Calculated properties

According to r2SCAN+rVV10, intermetallic RuNi6Al in P4/mmm has a net spin moment of 0.68 μ_B/atom. According to LDA, intermetallic RhNiCu in I4mm has a net spin moment of 0.00 μ_B/atom. At the PBE+U level, Fe6Cd4SbO12 in Fmm2 shows a net spin moment of 0.00 μ_B/atom. At the PBE level, intermetallic Co2NiCu in Pmm2 (-2.4% isotropic strain within the (001) plane) shows a net spin moment of 0.95 μ_B/atom. According to rSCAN, TiV3O8 in P2/m (+0.5% biaxial strain in the (001) plane) has a net spin moment of 0.25 μ_B/atom. At the PBE+U level, the lead manganese oxide PbMnO4 in P21/c shows a net spin moment of 0.17 μ_B/atom. According to r²SCAN, VFeP2S6 in C2 (external pressure of 2 GPa) has a net spin moment of 0.10 μ_B/atom. According to r²SCAN, GdZnPO in R-3m has a net spin moment of 1.75 μ_B/atom. At the PBE level, the vanadium sulfide VS2 in Pa-3 shows a net spin moment of 0.48 μ_B/atom. At the rVV10 level, cubic SrMnO3 (external pressure of 4.5 GPa) shows a net spin moment of 0.60 μ_B/atom. According to PBEsol, the vanadium niobium oxide VNbO4 in Cmmm has a net spin moment of 0.30 μ_B/atom. At the PBE level, intermetallic Y2Co2Hg in P4/mbm shows a net spin moment of 0.26 μ_B/atom. At the HSE03 level, the hafnium vanadium oxide HfVO4 in Pmc21 shows a net spin moment of 0.17 μ_B/atom. According to PBE+U, cubic perovskite KNiF3 in Pm-3m (+2.4% strain applied along the [110] axis) has a net spin moment of 0.00 μ_B/atom. At the r²SCAN level, intermetallic Ti3MoRuCo in P4mm shows a net spin moment of 0.08 μ_B/atom. At the WC level, intermetallic FePt2Ni in P4/mmm shows a net spin moment of 1.17 μ_B/atom. According to PBE, cubic perovskite SrRuO3 (remark: not the ground state) has a net spin moment of 0.41 μ_B/atom. As measured, SrRuO3 (orthorhombic perovskite, Pnma) has a saturation moment per atom of 0.28 μB. At the PBE level, the lithium ruthenium fluoride LiRuF6 in R-3 shows a net spin moment of 0.38 μ_B/atom. At the revPBE level, Mn3Zn2Ga in P4/mmm shows a net spin moment of 1.42 μ_B/atom. According to PBE, the ruthenium tantalum oxide RuTaO4 in P21/c has a net spin moment of 0.10 μ_B/atom. At the HSE03 level, calcite-type VBO3 in R-3c shows a net spin moment of 0.40 μ_B/atom. Measurements on it find a net moment of 0.362 μB/atom (from static magnetisation). According to PBE, intermetallic Fe2Co2Ni in R3m (-3% isotropic strain within the (0001) plane) has a net spin moment of 1.71 μ_B/atom. According to PBE+U, Li2Fe2F7 in Imm2 has a net spin moment of 0.09 μ_B/atom. According to PBE, calcite-type MnCO3 (-1% isotropic strain within the (0001) plane) has a net spin moment of 0.00 μ_B/atom.